First-principles data

Compound	Space group	Functional	Average volume per atom [Å³/atom]	expt.
NdTe₂	P4/nmm	rVV10	32.2	volume 29.30 Å³/atom (diffraction)
OsCa₃LiO₆	R-3c	rVV10	12.4	volume 12.17 Å³/atom (290 K, diffraction)
polydymite (Ni₃S₄)	-	MACE-MPA-0 (a learned potential that was trained on PBE), at its own relaxed structure and not DFT's	15.2	volume 15.10 Å³/atom (diffraction)
La₂O₂Te	I4/mmm	PBE+D3	21.9	volume 22.13 Å³/atom (diffraction)
RbAg2SbS4	P3221	r2SCAN+rVV10	26.2	volume 26.49 Å³/atom (diffraction)
AgTlTe₂	I-4m2	BEEF-vdW	31.6	volume 29.23 Å³/atom (diffraction)
Mg2Pb	Fm-3m	rev-vdW-DF2	27.1	volume 26.38 Å³/atom (293 K, diffraction)
hcp Tm	P6₃/mmc	AM05	29.0	volume 30.27 Å³/atom (diffraction)
C15 Fe₂Y	-	r2SCAN0	18.0	-
triclinic WCuO₄	-	vdW-DF-cx	11.1	volume 11.10 Å³/atom (diffraction)
BaV₂O₈Se	Pnma	DFT-PBEsol	13.9	volume 14.02 Å³/atom (296 K, diffraction)
B33 PtHf	-	PET-MAD (a learned potential that was trained on r2SCAN), at its own relaxed structure and not DFT's	18.6	PtHf (Pm-3m): volume 16.85 Å³/atom (diffraction)
NaInTe₂O₆	Pbca	vdW-DF-cx	14.8	volume 14.96 Å³/atom (298 K, diffraction)
C14 Fe₂Sc	-	MS2	13.8	Fe2Sc (Fd-3m): volume 14.53 Å³/atom (diffraction)
orthorhombic CuGeO₃	Pmma	HSE06+D3	11.8	volume 11.95 Å³/atom (diffraction)
CrB-type NiB	-	rVV10	8.2	volume 8.02 Å³/atom (diffraction)
MgCs₂Ge₃Se₈	P2₁2₁2₁	DFT-PBEsol	30.8	volume 30.95 Å³/atom (293 K, diffraction)
SrB₆	Pm-3m	DFT-PBE	10.6	-
C14 Mn₂Hf	-	DFT-PBE	14.1	volume 14.79 Å³/atom (diffraction)
GaF3	R-3c	r2SCAN0	11.5	volume 11.77 Å³/atom (293 K, diffraction)
CuNb3O8	P21/c	DFT-HSE06	11.8	volume 11.67 Å³/atom (diffraction)
chalcopyrite FeCuS₂	-	PBE+U	19.1	volume 18.22 Å³/atom (diffraction)
gamma′-AlNi₃	Pm-3m	DFT-HSE06	11.1	-
MgEu₉B₂₀O₄₁S₂	P6₃/m	r2SCAN+rVV10	10.1	-